Within r²SCAN, Pd8AgSb2 (palladium silver antimonide) [#71] is found to have an average volume per atom of 16.6 Å3/atom.
Experiment gives ZnN4H8Cl2 (C2/m) a volume of 9.44 Å³/atom (diffraction). Within r2SCAN+rVV10, ZnN4H8Cl2 [C2/m] is found to have an average volume per atom of 9.2 Å3/atom.
Zr5MoRh4 intermetallic [#123] was studied in r²SCAN, where its average volume per atom equals 17.8 Å3/atom.
Within r2SCAN+rVV10, Cs2NaCu2Cl6 [C2/m] is found to have an average volume per atom of 28.0 Å3/atom.